First-principles data

Sr4Zr3PbO12 (P-1, #2); r²SCAN; ρ 6.041 g cm⁻³; mean nearest-neighbour (NN) spacing 2.183 Å; length of lattice vector a 5.811 Å; b-axis length 5.872 Å; unit-cell parameter c 8.244 Å; average distance from Zr to its 6 nearest neighbors 2.102 Å
LiAg3 (Pm-3m, #221), constrained to the PtAg3 lattice; rev-vdW-DF2 (remark: doubtful); mean density of states in a window of roughly ±0.2 eV centred on E_F 0.337 states/eV per atom; average electron speed at the Fermi level 9.639 10⁵ m/s
ordered Cs0.5Li0.5I (P4/nmm, #129); HSE (remark: without LO-TO splitting); highest Γ-point phonon frequency 316 cm⁻¹
ZrS2 (zirconium disulphide) (P6_3mc, #186), biaxially strained by -3% in the (0001) plane; BEEF-vdW (remark: without LO-TO splitting); highest Γ-point phonon frequency 358 cm⁻¹; vs experimental value: unstrained ZrS2 (P-3m1): highest zone-centre phonon 335 cm⁻¹ (Raman at room temperature)
Zr3Ti2Zn (P4/mmm, #123); GGA-PBEsol; ΔE_f 0.0 eV/atom
CsRb2K2H5 (C2/m, #12); LDA; effective mass of electrons 0.46 mₑ
LaNi4Zn2 (I4/mmm, #139); HSE; calculated E_g 0.0 eV
Ga2NP (R3m), -1.5% biaxial strain in the (0001) plane; r²SCAN; atomic volume 15 Å³/atom
LaH2I (P-3m1, #164), under +1.8% shear between [11-20] and [0001]; PET-MAD-S 1.6+D3(BJ) (machine-learned potential); lowest optical phonon frequency at Γ (imaginary shown as negative) 33.79 cm⁻¹
ordered Sc0.75Al0.25N (Pm-3m, #221), pressure: 10 GPa; QSGW; calculated E_g 1.4 eV
ZrIrSb (F-43m, #216); r²SCAN; effective mass of electrons 0.42 mₑ
Ca2SnSb2 (Immm, #71); r²SCAN; lowest optical phonon frequency at Γ (imaginary shown as negative) 61.91 cm⁻¹
Y4Fe4BC3 (I4mm, #107); PET-OMat-S (machine-learned potential); ΔE_f -0.3 eV/atom
GaGeSb (P-3m1, #164); r²SCAN; mean density of states in a window of roughly ±0.2 eV centred on E_F 0.053 states/eV per atom
Sn4CGe3 (P-4m2, #115); GGA-PBEsol; mean density of states in a window of roughly ±0.2 eV centred on E_F 0.171 states/eV per atom
HgSnBi2 (I-42d); optB86b-vdW; mean density of states in a window of roughly ±0.4 eV centred on E_F 0.243 states/eV per atom
MnCrAlB2 (C2/m); optB88-vdW+SOC; mean density of states in a window of roughly ±0.4 eV centred on E_F 0.452 states/eV per atom
MgInAlO4 (R3m), +2% uniaxial strain along [0001]; PET-MAD-S 1.6+D3(BJ) (machine-learned potential); lattice thermal conductivity (κ_xx + κ_yy + κ_zz)/3 at 300 K 23.99 W/m-K; lattice thermal conductivity perpendicular to the c axis at 300 K 29.84 W/m-K; phonon thermal conductivity along the c-axis at 300 K 12.29 W/m-K; average κ_L at 300 K (isotopically pure) 24.18 W/m-K
Si5C (P3m1); MEAM (force field); lowest optical phonon frequency at Γ (imaginary shown as negative) 149.9 cm⁻¹
ordered Zn0.5Cd0.5Se (Cm, #8); r²SCAN; average distance from Zn to its 4 nearest neighbors 2.481 Å
Sn3PbO6 (R3, #146); GGA-PBEsol; average ε_∞ 5.417; long-wavelength index of refraction (isotropic average) 2.328
ScIn2N3 (Imm2, #44); GGA-PBEsol; hole effective mass (harmonic mean over directions) 1.087 mₑ; modulus of rigidity (Hill average) 45.88 GPa; VRH Young's modulus 124.0 GPa; ν_H 0.352; longitudinal sound velocity v_l (polycrystalline) 5.868 km s⁻¹
ordered Rb2S0.5Se0.5 (R-3m, #166); r²SCAN; effective mass of electrons 0.34 mₑ
NaLi3HfS4 (P-43m); MACE-MPA-0 (machine-learned potential); modulus of rigidity (Hill average) 14.79 GPa; VRH Young's modulus 36.96 GPa; C11 51.80 GPa; C12 11.05 GPa; C44 11.90 GPa; highest Gamma-point phonon wavenumber of the calculated cell 404.0 cm⁻¹